Simulation summary

1. ThGeS (I4/mmm): r²SCAN volume per atom 23 Å³/atom [measured: volume 22.18 Å³/atom (diffraction)]
2. LiMg₃(PO₄)(P₂O₇) (Pnma): r²SCAN crystallographic density Dx 2.92 g/cc, E_hull (compound itself excluded from the hull) 0 meV per atom, energy of cohesion 5.45 eV per atom
3. Na₂TaWO₆ (I4/mmm): r²SCAN volume per atom 12 Å³/atom
4. D022 niobium trialuminide (I4/mmm): r²SCAN volume per atom 16 Å³/atom
5. Sr₂CoO₃Cl (Pmmn): r2SCAN+rVV10 E_form -2.5 eV per atom
6. URh₂GaSi (P4/nmm): r²SCAN crystallographic density Dx 10.52 g/cc, E_hull (compound itself excluded from the hull) -2 meV per atom, energy of cohesion 5.61 eV per atom, density of states at the Fermi energy 0.63 per eV per atom
7. Li₄BeFeN₄ (I222): r²SCAN volume per atom 9 Å³/atom
8. CaPb₂OsO₆ (P2₁/c): r2SCAN+rVV10 magnetization M 0.2 Bohr magnetons per atom
9. PdBi (I41/a): the learned potential PET-MAD, at its own relaxed structure and not DFT's mean atomic volume of the MLFF-optimized structure 21.47 Å³/atom, E_f (MLIP energies, MLIP-relaxed geometries) -0.209 eV per atom, MLIP energy above competing phases (MLIP-relaxed structures) 94 meV per atom [measured: PdBi (P63/mmc): volume 22.04 Å³/atom (diffraction)]
10. KBaBiCl₆ (Pc): HSE06 computed energy band gap 4.6 eV
11. lithium metaborate (LiBO₂) (P2₁/c), treated as non-magnetic: r2SCAN+rVV10 volume per atom 9 Å³/atom [measured: LiBO2 (P21/c): volume 9.26 Å³/atom (diffraction)]
12. Mn(HPO₄)(OH) (Cc): r2SCAN+U+rVV10 crystallographic density Dx 3.24 g/cc, E_hull (compound itself excluded from the hull) 30 meV per atom
13. Pr2Co2Al (Immm): GGA-PBE modulus of rigidity (G) 19 GPa, modulus of elasticity 54 GPa
14. NbIBr₃ (C2/m): r2SCAN+rVV10 volume per atom 31 Å³/atom
15. NaBa₂GdS₄ (Fmm2): r²SCAN crystallographic density Dx 4.15 g/cc, E_hull (compound itself excluded from the hull) 101 meV per atom, energy of cohesion 4.79 eV per atom
16. potassium alanate (KAlH₄) (I4₁/a): GGA-PBE crystallographic density Dx 1.24 g/cc, E_hull (compound itself excluded from the hull) -74 meV per atom, energy of cohesion 2.43 eV per atom [measured: KAlH4 (Pnma): density 1.24 g/cm³]
17. Na₃PtAu₂ (Cmcm): r²SCAN volume per atom 20 Å³/atom
18. YZrSb (I4/mmm): r2SCAN+rVV10 E_form -1.0 eV per atom
19. UTa2C3 (P-3m1): r²SCAN crystallographic density Dx 14.40 g/cc, energy of cohesion 8.00 eV per atom, density of states at the Fermi energy 0.619 per eV per atom
20. sodium tetrafluoroborate (NaBF₄) (I4̄): GGA-PBE magnetization M 0.0 Bohr magnetons per atom
21. La₂CoMoO₆ (P2₁/c): r2SCAN+U E_form -2.8 eV per atom
22. Tl₂MgPdF₆ (I4/mmm): r2SCAN+rVV10 E_form -2.3 eV per atom
23. CaMgTe₂ (P3m1): r2SCAN+rVV10 E_form -1.4 eV per atom
24. Sr2NiUO6 (P21/c): r2SCAN+U magnetization M 0.0 Bohr magnetons per atom
25. thallium iodide (TlI) (Cmcm): r2SCANh magnetization M 0.0 Bohr magnetons per atom
26. LiCaGdSn (F4̄3m): r²SCAN crystallographic density Dx 5.04 g/cc, E_hull (compound itself excluded from the hull) 95 meV per atom, energy of cohesion 3.22 eV per atom, density of states at the Fermi energy 0.47 per eV per atom
27. MnTiI₂Cl₂ (P3̄m1): HSE06 computed energy band gap 2.1 eV
28. CaTm₂O₄ (Pnma): HSE06 (remark: 4f moments left out) magnetization M 0.0 Bohr magnetons per atom
29. barium hexafluoroplumbate (BaPbF₆) (R3̄): r²SCAN E_form -3.0 eV per atom
30. Y₂Rh₃Si (R3̄m), compare: mixture: LDA V_LDA 16.42 Å³/atom, E_form calculated within the LDA -1.005 eV per atom
31. Tl₂PdCl₆ (Fm3̄m): GGA-PBE volume per atom 28 Å³/atom
32. Th2NH3 (P-3m1): r²SCAN crystallographic density Dx 10.73 g/cc, E_hull (compound itself excluded from the hull) 90 meV per atom, energy of cohesion 4.87 eV per atom, density of states at the Fermi energy 0.15 per eV per atom